[HSE06] cinnabar-type mercury selenide (P3₁21): calculated E_gap = 1.56 eV; vs lab value: HgSe (F-43m): band gap = 0.0 eV (zero-gap material)
[HSE06] monoclinic niobium oxide dichloride (NbOCl₂) (C2/m): calculated E_gap = 1.64 eV
[HSE06] tetragonal NaLiBe₂N₂ (I4/mcm): calculated E_gap = 3.43 eV
[HSE06] KPt2Se3 (R-3m): calculated E_gap = 1.56 eV
[GW (G0W0 from HSE06)] orthorhombic CsYHgO₃ (Cmcm), start: HSE06: calculated E_gap = 4.59 eV
[r2SCAN] monoclinic KMoF₄ (C2): calculated E_gap = 2.50 eV
[HSEsol] Rb2CuAs (Cmcm): calculated E_gap = 1.70 eV
[r2SCAN] monoclinic ScP₅ (P2₁/m): calculated E_gap = 0.44 eV
[r2SCAN+U] monoclinic La₂CrVO₆ (P2₁/c): calculated E_gap = 1.25 eV
[PBE] tetragonal GdMg₈Ru (P4/mmm): calculated E_gap = 0.00 eV
[HSE06] orthorhombic bromosilane (SiH₃Br) (Cmc2₁): calculated E_gap = 5.96 eV
[HSE06] monoclinic KBPO₄F (Cc): calculated E_gap = 8.14 eV
[HSE06] cubic Cs₂ThUO₆ (Fm3̄m): calculated E_gap = 3.65 eV
[r2SCAN] Co5Mn3Te8 (P-4m2): calculated E_gap = 0.83 eV
[r2SCAN] monoclinic NaLaS₄ (C2): calculated E_gap = 1.75 eV
[GW (G0W0 from r2SCAN)] orthorhombic iron disilicide, start: r²SCAN: calculated E_gap = 1.02 eV; vs lab value: band gap = 0.87 eV (direct, optical absorption)
[r2SCAN+rVV10] monoclinic Bi₂Hf₅S₁₃ (C2/m): calculated E_gap = 1.29 eV
[r2SCAN] trigonal silver hexachloroplatinate (Ag₂PtCl₆) (P3̄1m): calculated E_gap = 1.09 eV
[HSE06] monoclinic CsSbSe₂ (C2/c): calculated E_gap = 2.22 eV
[r2SCAN0] SrSiF6 (R-3): calculated E_gap = 11.26 eV
[r2SCAN] monoclinic AgCuMnTe₂ (Cc): calculated E_gap = 1.23 eV
[r2SCAN] AuAlS2 (R-3m): calculated E_gap = 2.00 eV
[HSE06] tetragonal Ca₂Y₂S₅ (P4/m): calculated E_gap = 2.08 eV
[HSE06] Y7Te8Br5 (Cm): calculated E_gap = 1.54 eV
[DD-r2SCANH] hexagonal Ca₄OF₆ (P6₃mc): calculated E_gap = 8.62 eV
[r2SCAN] rhombohedral ferric oxide (Fe₂O₃) (R3̄): calculated E_gap = 1.05 eV; vs lab value: Fe2O3 (α): band gap = 2.2 eV (n-type)
[GW (G0W0 from HSE06)] monoclinic Ba₂BeH₆ (C2), start: HSE06: calculated E_gap = 5.16 eV
[HSE06] marcasite-type osmium diphosphide: calculated E_gap = 1.41 eV; vs lab value: band gap = 1.13 eV (powder, 298 K, diffuse reflectance)
[HSE06] tetragonal Tl₂MgSnS₄ (I4̄2m): calculated E_gap = 1.36 eV
[GW (G0W0 from HSE06)] orthorhombic La₃NF₆ (Imm2): calculated E_gap = 5.23 eV
[PBE] beta-pentalithium aluminate: calculated E_gap = 4.91 eV
[PBE] NaCrVF6 (P-31c): calculated E_gap = 0.34 eV